{"compound": "AgAuSn₂", "space_group": "P-3m1, trigonal", "method": "DFT-PBEsol", "DOS near EF (about ±0.2 eV) [states/eV per atom]": 0.354, "Fermi velocity averaged over the Fermi surface [10⁵ m/s]": 10.49, "Voigt–Reuss–Hill shear modulus [GPa]": 21.80, "Hill Young's modulus EH [GPa]": 59.94, "elastic modulus C11 [GPa]": 100.9, "elastic modulus C12 [GPa]": 77.82}
{"compound": "antiperovskite Sc3BIn", "space_group": "Pm-3m", "method": "DFT-PBEsol", "DOS near EF (about ±0.2 eV) [states/eV per atom]": 1.092, "Voigt–Reuss–Hill shear modulus [GPa]": 57.07, "Hill Young's modulus EH [GPa]": 139.1, "elastic modulus C11 [GPa]": 168.3, "elastic modulus C12 [GPa]": 39.61, "elastic modulus C44 [GPa]": 52.69}
{"compound": "Nb₃CN₂", "space_group": "I4/mmm, tetragonal", "method": "rev-vdW-DF2", "computed bandgap [eV]": 0.00}
{"compound": "beta-Li₃N", "system": "-3% uniaxial strain along [1-100]", "method": "WC", "elastic strain energy [meV atom⁻¹]": 3.105, "uniaxial tensile stress (negative in compression) [GPa]": -4.014}
{"compound": "ScAgSe₂", "space_group": "P-3m1, trigonal", "system": "+0.75% biaxial strain in the (0001) plane", "method": "DFT (LDA)", "CBM effective mass [m₀]": 0.44}
{"compound": "Ti2NbCN2", "space_group": "I4/mmm", "method": "DFT-PBEsol", "elastic modulus C33 [GPa]": 689.1, "elastic modulus C44 [GPa]": 170.6, "Drude plasma energy ħω_p averaged over directions [eV]": 6.442, "intraband plasma frequency ωp (E ∥ ab) [eV]": 7.322, "⟨ρλ⟩ (orientational average) [10⁻¹⁶ Ω m²]": 8.383, "resistivity–mean free path product in the basal plane [10⁻¹⁶ Ω m²]": 6.580}
{"compound": "NbN", "space_group": "I41md", "method": "PET-OMAD-S (machine-learned potential)", "remark": "without LO-TO splitting", "top zone-centre optical mode [cm-1]": 530}
{"compound": "B2 YMg", "method": "DFT-PBEsol", "V/N [Å³ per atom]": 26.5, "experiment": "volume = 27.20 Å³/atom (diffraction)"}